DFT results

Crystal, Space group, System, Functional, Result, expt.
rutile ruthenium(IV) oxide, -, under uniaxial strain of -1% in the [001] direction, PBEsol, unit-cell edge length a 4.483 angstrom; c-axis lattice parameter 3.061 angstrom; theoretical density 7.183 g/cm^3; mean distance to the closest neighbouring atom 1.934 angstrom; shortest O–neighbor distance in the first coordination shell 1.934 angstrom; longest O bond length in the first coordination shell 1.967 angstrom, "unstrained RuO2 (tetragonal, P42/mnm): a = 4.51, c = 3.11 Å, density 6970 kg/m³ (298 K)"
hexagonal close-packed lutetium, -, +3% biaxial strain parallel to (0001), PBEsol, unit-cell edge length a 3.549 angstrom; c-axis lattice parameter 5.281 angstrom; theoretical density 10.09 g/cm^3; mean distance to the closest neighbouring atom 3.342 angstrom; shortest Lu–neighbor distance in the first coordination shell 3.342 angstrom; longest Lu bond length in the first coordination shell 3.549 angstrom, "unstrained Lu (hcp, P63/mmc): a = 3.516, c = 5.57 Å, density 9.84 g/cm³"
rosiaite (lead metaantimonate), -, +1% biaxial strain parallel to (0001), PBEsol, unit-cell edge length a 5.388 angstrom; c-axis lattice parameter 5.303 angstrom; theoretical density 6.810 g/cm^3; mean distance to the closest neighbouring atom 2.078 angstrom; shortest O–neighbor distance in the first coordination shell 2.017 angstrom; longest O bond length in the first coordination shell 2.017 angstrom, "unstrained PbSb2O6 (P-31m): a = 5.301, c = 5.379 Å (diffraction)"
L21 YAg2In, -, -, PBEsol, unit-cell edge length a 6.878 angstrom; theoretical density 8.564 g/cm^3; mean distance to the closest neighbouring atom 2.978 angstrom, a = 6.914 Å (diffraction)
B3 beryllium telluride, -, under uniaxial strain of -1% in the [111] direction, PBEsol, unit-cell edge length a 5.596 angstrom; theoretical density 5.180 g/cm^3; mean distance to the closest neighbouring atom 2.414 angstrom; shortest Te–neighbor distance in the first coordination shell 2.414 angstrom; longest Te bond length in the first coordination shell 2.426 angstrom; average transverse strain 0.179 %, "unstrained BeTe (zincblende, F-43m): a = 5.59 Å, density 5.09 g/cm³ (calculated density)"
alpha-strontium, -, -, PBEsol, unit-cell edge length a 5.919 angstrom; theoretical density 2.807 g/cm^3; mean distance to the closest neighbouring atom 4.185 angstrom; avg. distance from Sr to its 12 NNs 4.185 angstrom, "a = 6.085 Å (α, cF4), density 2.6 g/cm³ (α (fcc))"
wurtzite zinc sulphide, "P63mc, no. 186", +2% biaxial strain parallel to (0001), PBEsol, unit-cell edge length a 3.856 angstrom; c-axis lattice parameter 6.131 angstrom; theoretical density 4.098 g/cm^3; mean distance to the closest neighbouring atom 2.330 angstrom; shortest S–neighbor distance in the first coordination shell 2.330 angstrom; longest S bond length in the first coordination shell 2.345 angstrom, "unstrained ZnS (hexagonal, P63mc): a = 3.82, c = 6.26 Å; unstrained ZnS (wurtzite 2H, P63mc): density 4.09 g/cm³ (X-ray density)"
titanium aluminide, "I41/amd, no. 141", -, PBEsol, unit-cell edge length a 3.823 angstrom; c-axis lattice parameter 8.739 angstrom; theoretical density 3.893 g/cm^3; mean distance to the closest neighbouring atom 2.703 angstrom, TiAl (P4/mmm): density 3.9 g/cm³
rock-salt calcium sulfide, "Fm-3m, no. 225", -0.8% biaxial strain parallel to (111), PBEsol, unit-cell edge length a 5.622 angstrom; theoretical density 2.697 g/cm^3; mean distance to the closest neighbouring atom 2.811 angstrom; shortest Ca–neighbor distance in the first coordination shell 2.811 angstrom; longest Ca bond length in the first coordination shell 2.811 angstrom; strain component in the direction normal to (111) 0.590 %, "unstrained CaS (cubic, Fm-3m): a = 5.69 Å; unstrained CaS (oldhamite, Fm-3m): density 2.602 g/cm³ (at STP)"
CuAu-ordered InGaP2, "P-4m2, no. 115", +2% biaxial strain parallel to (001), PBEsol, unit-cell edge length a 4.071 angstrom; c-axis lattice parameter 5.574 angstrom; theoretical density 4.430 g/cm^3; mean distance to the closest neighbouring atom 2.435 angstrom; shortest In–neighbor distance in the first coordination shell 2.536 angstrom; longest In bond length in the first coordination shell 2.536 angstrom, -
Sc2GaN3, "Immm, no. 71", -, PBEsol, unit-cell edge length a 3.111 angstrom; lattice parameter b 4.467 angstrom; c-axis lattice parameter 9.221 angstrom; theoretical density 5.226 g/cm^3; mean distance to the closest neighbouring atom 2.169 angstrom, -
CaCu5-type YCu5, -, -, PBEsol, unit-cell edge length a 4.963 angstrom; c-axis lattice parameter 4.026 angstrom; theoretical density 7.863 g/cm^3; mean distance to the closest neighbouring atom 2.536 angstrom, "a = 5.005, c = 4.097 Å (diffraction)"
LiZnN, F-43m, +3% biaxial strain in the (111) plane, PBEsol, unit-cell edge length a 4.929 angstrom; theoretical density 4.796 g/cm^3; mean distance to the closest neighbouring atom 2.066 angstrom; shortest Zn–neighbor distance in the first coordination shell 2.073 angstrom; longest Zn bond length in the first coordination shell 2.154 angstrom; strain component in the direction normal to (111) -1.791 %, "unstrained LiZnN (antifluorite type, F-43m): density 4.61 g/cm³; unstrained LiZnN (fluorite type, F-43m): a = 4.877 Å"
delta′-NbN, P63/mmc, -, PBEsol, unit-cell edge length a 2.958 angstrom; c-axis lattice parameter 5.509 angstrom; theoretical density 8.505 g/cm^3; mean distance to the closest neighbouring atom 2.194 angstrom; shortest N–neighbor distance in the first coordination shell 2.194 angstrom; longest N bond length in the first coordination shell 2.194 angstrom, "a = 2.97, c = 5.55 Å (δ'); NbN (fcc, Fm-3m): density 8.4 g/cm³ (298 K)"
beta-cristobalite silica, "I-42d, no. 122", -, PBEsol, unit-cell edge length a 5.002 angstrom; c-axis lattice parameter 7.353 angstrom; theoretical density 2.169 g/cm^3; mean distance to the closest neighbouring atom 1.621 angstrom; shortest O–neighbor distance in the first coordination shell 1.621 angstrom; longest O bond length in the first coordination shell 1.621 angstrom, "a = 5.07, c = 7.17 Å (β-cristobalite); SiO2 (phase not stated): density 2.65 g/cm³ (crystalline)"
bcc tantalum, -, -, PBEsol, unit-cell edge length a 3.282 angstrom; theoretical density 16.99 g/cm^3; mean distance to the closest neighbouring atom 2.843 angstrom, "a = 3.296 Å (single crystal, native mineral grains, possibly impure), density 16.6 g/cm³ (bulk)"
NaCl-type calcium telluride, -, under 1 GPa pressure, PBEsol, unit-cell edge length a 6.243 angstrom; theoretical density 4.578 g/cm^3; mean distance to the closest neighbouring atom 3.121 angstrom; shortest Ca–neighbor distance in the first coordination shell 3.121 angstrom; longest Ca bond length in the first coordination shell 3.121 angstrom; relative volume change -2.317 %, "CaTe (B1, Fm-3m) at ambient pressure: density 4.33 g/cm³; CaTe (rock-salt, Fm-3m) at ambient pressure: a = 6.34 Å (298 K)"
AlBN2, "P3m1, no. 156", under uniaxial strain of -2.25% in the [1-100] direction, PBEsol, unit-cell edge length a 2.808 angstrom; c-axis lattice parameter 4.675 angstrom; theoretical density 3.371 g/cm^3; mean distance to the closest neighbouring atom 1.626 angstrom; shortest N–neighbor distance in the first coordination shell 1.518 angstrom; longest N bond length in the first coordination shell 1.889 angstrom, -
LaAl2Ge2, "P-3m1, no. 164", under uniaxial strain of -1% in the [0001] direction, PBEsol, unit-cell edge length a 4.297 angstrom; c-axis lattice parameter 6.862 angstrom; theoretical density 5.117 g/cm^3; mean distance to the closest neighbouring atom 2.660 angstrom; shortest La–neighbor distance in the first coordination shell 3.089 angstrom; longest La bond length in the first coordination shell 3.089 angstrom, "unstrained LaAl2Ge2 (P-3m1): a = 4.297, c = 7.013 Å (diffraction)"
rock-salt PbTe, Fm-3m, at 3 GPa, PBEsol, unit-cell edge length a 6.318 angstrom; theoretical density 8.817 g/cm^3; mean distance to the closest neighbouring atom 3.159 angstrom; shortest Pb–neighbor distance in the first coordination shell 3.159 angstrom; longest Pb bond length in the first coordination shell 3.159 angstrom; relative volume change -5.671 %, "PbTe (Fm-3m) at ambient pressure: density 8.16 g/cm³ (300 K); PbTe (fcc, Fm-3m) at ambient pressure: a = 6.454 Å (298 K)"
D022 tantalum trialuminide, "I4/mmm, no. 139", -2.4% biaxial strain parallel to (110), PBEsol, unit-cell edge length a 3.799 angstrom; c-axis lattice parameter 8.297 angstrom; theoretical density 7.267 g/cm^3; mean distance to the closest neighbouring atom 2.643 angstrom; shortest Ta–neighbor distance in the first coordination shell 2.643 angstrom; longest Ta bond length in the first coordination shell 2.813 angstrom, "unstrained TaAl3 (tI8, I4/mmm): a = 3.84 Å; unstrained TaAl3 (I4/mmm): density 7.02 g/cm³ (298 K)"
ScAlN2, P4/nmm, -, r2SCAN, unit-cell edge length a 3.081 angstrom; c-axis lattice parameter 8.441 angstrom; theoretical density 4.143 g/cm^3; mean distance to the closest neighbouring atom 2.007 angstrom, -
rock-salt sodium fluoride, "Fm-3m, no. 225", -, PBEsol, unit-cell edge length a 4.628 angstrom; theoretical density 2.814 g/cm^3; mean distance to the closest neighbouring atom 2.314 angstrom; avg. distance from F to its 6 NNs 2.314 angstrom, "a = 4.62 Å (cubic), density 2.79 g/cm³ (villiaumite, cubic)"
B2 LuAu, "Pm-3m, no. 221", -, PBEsol, unit-cell edge length a 3.478 angstrom; theoretical density 14.67 g/cm^3; mean distance to the closest neighbouring atom 3.012 angstrom; shortest Au–neighbor distance in the first coordination shell 3.012 angstrom; longest Au bond length in the first coordination shell 3.012 angstrom, "a = 3.495 Å (CsCl type, 298 K)"
InGaNAs, "R3m, no. 160", -, r2SCAN, unit-cell edge length a 3.691 angstrom; c-axis lattice parameter 19.41 angstrom; theoretical density 5.948 g/cm^3; mean distance to the closest neighbouring atom 2.243 angstrom, -
rock-salt tantalum carbide, "Fm-3m, no. 225", -, PBEsol, unit-cell edge length a 4.440 angstrom; theoretical density 14.65 g/cm^3; mean distance to the closest neighbouring atom 2.220 angstrom; avg. distance from Ta to its 6 NNs 2.220 angstrom, "a = 4.45 Å, density 14.5 g/cm³ (fcc)"
GaAlN2, "P4/mmm, no. 123", under uniaxial strain of -2% in the [001] direction, PBEsol, unit-cell edge length a 2.946 angstrom; c-axis lattice parameter 4.060 angstrom; theoretical density 5.877 g/cm^3; mean distance to the closest neighbouring atom 2.030 angstrom; shortest Al–neighbor distance in the first coordination shell 2.030 angstrom; longest Al bond length in the first coordination shell 2.083 angstrom, -
Pt2Si, I4/mmm, -0.5% biaxial strain in the (001) plane, PBEsol, unit-cell edge length a 3.910 angstrom; c-axis lattice parameter 5.978 angstrom; theoretical density 15.20 g/cm^3; mean distance to the closest neighbouring atom 2.461 angstrom; shortest Si–neighbor distance in the first coordination shell 2.461 angstrom; longest Si bond length in the first coordination shell 2.461 angstrom, "unstrained Pt2Si (tetragonal, I4/mmm): a = 3.933, c = 5.91 Å; unstrained Pt2Si (α, ZrH2 type, I4/mmm): density 15.196 g/cm³ (at 34 at.% Si, X-ray density)"
TiWN, "P3m1, no. 156", -, PBEsol, unit-cell edge length a 2.979 angstrom; c-axis lattice parameter 4.652 angstrom; theoretical density 11.41 g/cm^3; mean distance to the closest neighbouring atom 2.073 angstrom, -
Li2CN2, I4/mmm, at 3 GPa, PBEsol, unit-cell edge length a 3.557 angstrom; c-axis lattice parameter 8.683 angstrom; theoretical density 1.629 g/cm^3; mean distance to the closest neighbouring atom 1.543 angstrom; shortest N–neighbor distance in the first coordination shell 1.231 angstrom; longest N bond length in the first coordination shell 1.231 angstrom, "Li2CN2 (I4/mmm) at ambient pressure: a = 3.687, c = 8.668 Å (diffraction); Li2CN2 (tetragonal, I4/mmm) at ambient pressure: density 1.51 g/cm³"
Na2PtH4, "I4/mmm, no. 139", -, PBEsol, unit-cell edge length a 5.192 angstrom; c-axis lattice parameter 6.643 angstrom; theoretical density 4.545 g/cm^3; mean distance to the closest neighbouring atom 1.887 angstrom; shortest Na–neighbor distance in the first coordination shell 2.482 angstrom; longest Na bond length in the first coordination shell 2.482 angstrom, "a = 5.274, c = 6.788 Å (powder diffraction)"
B2NAs, "P-4m2, no. 115", under 6 GPa pressure, r2SCAN, unit-cell edge length a 2.962 angstrom; c-axis lattice parameter 4.245 angstrom; theoretical density 4.929 g/cm^3; mean distance to the closest neighbouring atom 1.766 angstrom; shortest N–neighbor distance in the first coordination shell 1.701 angstrom; longest N bond length in the first coordination shell 1.701 angstrom, -